Measurements on V2GeC (P63/mmc) find a = 2.999, c = 12.242 Å (293 K, powder XRD). When V2GeC MAX phase is calculated with PBE0, the lattice parameter along the a axis is 2.985 Å and the c-axis length is 11.860 Å.

When MoBr3 in No. 59 is calculated with rev-vdW-DF2, the spin magnetic moment μ_S on the molybdenum atom is 1.50 μ_B.

We ran r2SCAN on EuVO4 in No. 141 and found that its formation energy is -2.98 eV atom⁻¹.

We ran B3LYP on Rb2ZrF6 in No. 164 (remark: the highest polar mode's) and found that its TO(Γ) frequency is 488 cm-1.

When BN (F-43m) is measured, the highest zone-centre phonon is 1056 cm⁻¹ (zinc blende (cubic), Raman scattering). When BN in No. 216 is calculated with r²SCAN-L (remark: without LO-TO splitting), the highest-frequency Γ mode without LO–TO splitting is 1018 cm-1.

We ran RPBE on Ir3Ge7-type Mo3Sb7 and found that its volume is 23.0 Å3/atom.

Experiment gives NaV2O5 (Pmmn) an optical gap of 0.9 eV (single crystal, 300 K, ellipsometry). When alpha′-NaV2O5 is calculated with PBE0, the computed direct band gap is 2.29 eV.

Experimentally, Co2Si (Pnma) has a formation enthalpy of -115 kJ/mol (298 K). When Co2Si in Pnma is calculated with PBE+D3, the formation energy is -0.54 eV atom⁻¹.

Measurements on NdB6 (Pm-3m) find a C44 of 59 GPa (single crystal, 200 K, ultrasonic). When NdB6 in Pm-3m is calculated with BLYP, the elastic tensor component C33 is 437 GPa, the elastic tensor component C44 is 66.9 GPa and the elastic tensor component C66 is 66.9 GPa.

Experimentally, LaCuO2 (R-3m) has a highest zone-centre phonon of 652 cm⁻¹ (3-layer polytype, powder, Raman). When 3R-LaCuO2 is calculated with BLYP (remark: without LO-TO splitting), the highest-frequency Γ mode without LO–TO splitting is 604 cm-1.

Experimentally, TiSi2 (Fddd) has a bulk modulus of 148.9 GPa (single crystal, Hill average of Nakamura's measured elastic constants). When C54 TiSi2 is calculated with LDA, the bulk elastic modulus is 160 GPa.

Experiment gives Mg2Si (Fm-3m) a bulk modulus of 55 GPa (Voigt average from measured stiffnesses). When antifluorite Mg2Si is calculated with r²SCAN, Reuss's bound at 300 K, the bulk elastic modulus is 55 GPa.

We ran LAK on 2-MnP4 and found that its net magnetization is 0.00 μB per atom.

We ran B3LYP on chalcopyrite LiGaTe2 and found that its volume is 31.4 Å3/atom.

When MoOCl2 (C2/m) is measured, the formation enthalpy is -126 kcal/mol (298 K). When MoOCl2 in No. 12 is calculated with r²SCANh, the formation energy is -1.50 eV atom⁻¹.

When kagome Fe3Sn2 in No. 166 is calculated with optB88-vdW, the compressional wave velocity v_p is 4.67 km s⁻¹, the shear wave velocity is 2.59 km s⁻¹ and the T_D is 339 K.

We ran r²SCAN+rVV10 on RuO2 in No. 136 and found that its spin magnetic moment μ_S on the ruthenium atom is 0.73 μ_B.

Experimentally, Ni2VGa (Fm-3m) has a volume of 12.23 Å³/atom (diffraction). We ran HSE06+D3 on Ni2VGa in No. 225 and found that its volume is 11.8 Å3/atom.

Experimentally, FeSi (P213) has a bulk modulus of 168.9 GPa (ultrasonic interferometry with synchrotron X-rays). We ran revPBE+D3 on ε-FeSi and found that its bulk elastic modulus is 249 GPa.

We ran r2SCAN on Li2Mo2O5(SeO3)2 in No. 31 and found that its volume is 13.1 Å3/atom.

We ran r²SCAN+rVV10 on double perovskite Ba2MgWO6 in Fm-3m (remark: the highest of several) and found that its LO(Γ) frequency is 713 cm-1.

When NdPO4 in P21/c is calculated with r²SCAN0 (remark: 4f levels left out), the computed direct band gap is 8.77 eV.

As measured, Li2In2SiSe6 (Cc) has a volume of 25.07 Å³/atom (296 K, diffraction). When Li2In2SiSe6 in Cc is calculated with r²SCAN0, the volume is 25.6 Å3/atom.

When Hg2SO4 in P2/c is calculated with PBEsol, the computed direct band gap is 2.84 eV.

We ran B3LYP on Bi2O2Se in No. 139 and found that its computed E_gap is 1.37 eV.

In the lab, CdF2 (Fm-3m) shows a shear modulus of 33 GPa, a Poisson's ratio of 0.358 (fluorite, 295 K, Hill average of single-crystal constants, ultrasonic pulse), a C11 of 182.7 GPa (fluorite, single crystal, 300 K, ultrasonic) and a C12 of 66.2 GPa (fluorite, single crystal, 295 K). When fluorite CdF2 in No. 225 is calculated with BEEF-vdW, the modulus of elasticity in shear (isotropic) is 25.6 GPa, the isotropic Young's modulus is 69.9 GPa, the Poisson coefficient ν in the isotropic approximation is 0.363, the elastic tensor component C11 is 155 GPa, the elastic tensor component C12 is 50.5 GPa and the elastic tensor component C13 is 50.5 GPa.

In the lab, K3Cu3Th2S7 (Cmcm) shows an optical gap of 2.49 eV (at an unstated temperature, by optical spectroscopy). When K3Cu3Th2S7 in No. 63 (geometry: r2SCAN) is calculated with PBE0, the computed direct band gap is 3.04 eV.

Experiment gives Mn3Ir (Pm-3m) an ordered moment of 2.6 μB (L12 (AuCu3 type), for Mn). We ran rev-vdW-DF2 on L12-ordered Mn3Ir and found that its spin magnetic moment μ_S on the manganese atom is 2.50 μ_B.

We ran r²SCAN+rVV10 on K6Yb3P5S20 in No. 15 and found that its net magnetization is 0.03 μB per atom.

When BaZn2As2 (tetragonal ThCr2Si2-type (beta), I4/mmm) is measured, the band gap is 0.23 eV (ceramic, four-probe dc conductivity). We ran DD-RSH-CAM with spin-orbit coupling on α-BaZn2As2 in No. 62 (geometry: r2SCAN) and found that its computed E_gap is 0.69 eV.

We ran HSE06 on BaSm2Ti4O12 in Pm (remark: 4f levels left out) and found that its computed E_gap is 3.85 eV.

Experimentally, ZnSiN2 (Pna21) has a = 5.246, b = 6.28, c = 5.022 Å (powder XRD, on the paper's own axes). We ran revTPSS on orthorhombic ZnSiN2 and found that its lattice parameter along the a axis is 5.244 Å, its b-axis length is 6.279 Å and its c-axis length is 5.042 Å.